crystal & space group & measured & theory & volume [Å³/atom] \\
\hline
A15 Mo$_3$Os & Pm$\bar{3}$n & volume = 15.33 Å³/atom (diffraction) & r2SCAN & 15.3 \\
SrCu12 & I4/mmm & - & r2SCAN & 13.4 \\
monoclinic Cu$_2$Ru$_3$O$_8$ & C2/m & - & r2SCAN+U & 10.9 \\
orthorhombic URuH$_5$ & Immm & - & r2SCAN & 8.7 \\